DFT results

Task: estimate the HSEsol result for Li substituting for Na in NaCuO2 (space group C2/m) (1 in 12).
Answer: calculated largest energy gap near the Fermi level 2.380 eV and calculated HOMO-LUMO gap 2.380 eV

Measurements on undoped LiCl (Fm-3m) find a band gap of 9.5 eV (approximate, exciton absorption not clearly separated, optical absorption).
Task: estimate the HSE06@PBE result for Br_Cl in trigonal lithium chloride (space group No. 156) (1 in 18).
Answer: calculated largest energy gap near the Fermi level 6.920 eV and calculated HOMO-LUMO gap 6.920 eV

Q: What does revTPSS give for Al_Ga^0 in tetragonal ordered Ga0.25Al0.75P0.5Sb0.5 (space group No. 115) (32-atom cell)?
A: The calculated largest energy gap near the Fermi level is 0.884 eV and the calculated HOMO-LUMO gap is 0.884 eV.

Q: What does PBE0@PBE give for LaH2F (space group P6/mmm)?
A: The calculated largest energy gap near the Fermi level is 3.932 eV and the calculated HOMO-LUMO gap is 3.932 eV.

Q: What does GGA-PBE give for a neutral Si-on-Sn antisite in Sn2GeSiO8 (space group C2) (24-atom cell)?
A: The calculated largest energy gap near the Fermi level is 2.790 eV and the calculated HOMO-LUMO gap is 2.790 eV.

Task: estimate the RPBE+D3 result for K3SbSe4 (space group R3c).
Answer: calculated largest energy gap near the Fermi level 1.583 eV and calculated HOMO-LUMO gap 1.519 eV

Task: estimate the HSEsol result for V_Th^0 in monoclinic ThTe2I2 (space group No. 12) (30-atom cell).
Answer: calculated largest energy gap near the Fermi level 1.062 eV

In the lab, undoped SiO2 (P42/mnm) shows an optical gap of 8.75 eV (single crystal, 290 K, optical absorption threshold).
Q: What does HSE06@PBE give for Sn substituting for Si in stishovite (SiO2) (space group P42/mnm) (1 in 8)?
A: The calculated largest energy gap near the Fermi level is 6.590 eV and the calculated HOMO-LUMO gap is 6.590 eV.

Task: estimate the GGA-PBE result for monoclinic ordered Ge0.25Si0.75O2 (space group No. 12).
Answer: calculated largest energy gap near the Fermi level 3.899 eV and calculated HOMO-LUMO gap 3.899 eV

Task: estimate the GGA-PBEsol result for tetragonal ordered Hf0.25Ti0.75O2 (space group No. 115).
Answer: calculated largest energy gap near the Fermi level 2.069 eV and calculated HOMO-LUMO gap 2.069 eV

Experimentally, LiI (P63mc) has an optical gap of 6.12 eV (film, exciton spectrum).
Task: estimate the B3LYP result for Br_I in wurtzite lithium iodide (1 in 18).
Answer: calculated largest energy gap near the Fermi level 5.824 eV and calculated HOMO-LUMO gap 5.824 eV

Task: estimate the PBE+D3(BJ) result for Si_Ga (site 2 of 3) in trigonal ordered In0.25Ga0.75S (space group No. 156) (1 in 12).
Answer: calculated largest energy gap near the Fermi level 1.039 eV and calculated HOMO-LUMO gap 0.000 eV

Task: estimate the HSE result for V_Se^0 (next to 3 Ga) in trigonal GaYSe3 (space group No. 156) (35-atom cell).
Answer: calculated largest energy gap near the Fermi level 1.177 eV and calculated HOMO-LUMO gap 1.177 eV

Measurements on W0.5Mo0.5SSe (alloy, P63/mmc) find an optical gap of 1.74 eV (nanostructure, UV-Vis absorbance).
Task: estimate the PBE+D3(BJ) result for Cr_Mo in hexagonal ordered W0.5Mo0.5SSe (space group No. 187) (1 in 4) (remark: doubtful).
Answer: calculated largest energy gap near the Fermi level 0.785 eV and calculated HOMO-LUMO gap 0.785 eV

Q: What does RPBE+D3 give for a neutral Sn interstitial in SnSi5C6 (space group P3m1) (36-atom cell)?
A: The calculated largest energy gap near the Fermi level is 0.445 eV and the calculated HOMO-LUMO gap is 0.445 eV.

Task: estimate the HSE06@PBE result for orthorhombic PbGe3O8 (space group No. 71).
Answer: calculated largest energy gap near the Fermi level 2.141 eV and calculated HOMO-LUMO gap 2.141 eV

Task: estimate the GGA-PBEsol result for I_i^0 in rhombohedral SrBaPI (space group No. 160) (28-atom cell).
Answer: calculated largest energy gap near the Fermi level 0.657 eV and calculated HOMO-LUMO gap 0.000 eV

Task: estimate the HSE06@PBE result for O_i^0 in rhombohedral MgGaInO4 (space group No. 160) (28-atom cell).
Answer: calculated largest energy gap near the Fermi level 3.238 eV and calculated HOMO-LUMO gap 3.238 eV

Task: estimate the WC result for Nb substituting for Si in CaSnSiO5 (space group C2/c) (1 in 4).
Answer: calculated largest energy gap near the Fermi level 2.896 eV and calculated HOMO-LUMO gap 0.000 eV

Q: What does GGA-PBEsol give for In substituting for Si (site 1 of 3) in SnSi3C4 (space group P3m1) (under -1.5% of biaxial strain in the (0001) plane (on the ordered crystal's own axes), 8.33% In)?
A: The calculated largest energy gap near the Fermi level is 0.912 eV and the calculated HOMO-LUMO gap is 0.000 eV.

Task: estimate the HSE result for a 2D sheet of Sb2Se2Te.
Answer: calculated largest energy gap near the Fermi level 1.169 eV and calculated HOMO-LUMO gap 1.169 eV

Q: What does HSE03 give for V_Hg^0 (site 2 of 3) in monoclinic TiHg4GeSe8 (space group No. 5) (28-atom cell)?
A: The calculated largest energy gap near the Fermi level is 1.231 eV and the calculated HOMO-LUMO gap is 1.231 eV.

Q: What does GGA-PBE give for V_Se^0 in trigonal ordered Cd0.5Hg0.5Se0.5Te0.5 (space group No. 156) (36-atom cell)?
A: The calculated largest energy gap near the Fermi level is 0.364 eV and the calculated HOMO-LUMO gap is 0.364 eV.

Task: estimate the HSE06+D3(BJ) result for V_C^0 (site 1 of 5) in monoclinic ordered Sn0.2Si0.8C (space group No. 8) (30-atom cell) (remark: doubtful: the moment doesn't fit the electron count, so bands are partly filled on this k-mesh).
Answer: calculated largest energy gap near the Fermi level 1.199 eV, calculated HOMO-LUMO gap 0.000 eV, total magnetization of the cell 1.5 Bohr magnetons and largest atomic spin magnetic moment 0.186 Bohr magnetons